DFT results

PBE predicts that monoclinic Li<sub>2</sub>TaNbO<sub>6</sub> (space group C2) has a lattice parameter a of 5.098 angstrom, a b lattice parameter of 9.723 angstrom, a c lattice constant of 5.146 angstrom, a density ρ of 5.082 g/cm^3, a mean nearest-neighbor separation of 1.984 angstrom and a lattice parameter β (conventional cell) of 100.5 deg.
LDA predicts that orthorhombic iron(II) orthosilicate (space group Fmm2) has a lattice parameter a of 7.314 angstrom, a b lattice parameter of 7.426 angstrom, a c lattice constant of 5.553 angstrom, a density ρ of 4.487 g/cm^3, a mean nearest-neighbor separation of 1.730 angstrom and a minimum first-shell coordination distance d<sub>min</sub> of Si of 1.636 angstrom. When Fe2SiO4 (fayalite (olivine), Pnma) is measured, the density is 4.39 g/cm³.
LDA predicts that titanium(III) nitride has a lattice parameter a of 4.176 angstrom, a density ρ of 5.641 g/cm^3 and a mean nearest-neighbor separation of 2.088 angstrom. When it is measured, a = 4.24 Å (rock salt, 300 K) and the density is 5.4 g/cm³ (cubic, 293 K).
PBEsol predicts that cubic PtNiSi (space group F-43m) (pressure: 10 GPa) has a lattice parameter a of 5.462 angstrom, a density ρ of 11.49 g/cm^3, a mean nearest-neighbor separation of 2.365 angstrom, a minimum first-shell coordination distance d<sub>min</sub> of Si of 2.365 angstrom, a largest Si–ligand distance in the first coordination shell of 2.365 angstrom and a (V − V<sub>0</sub>)/V<sub>0</sub> of -4.475 %.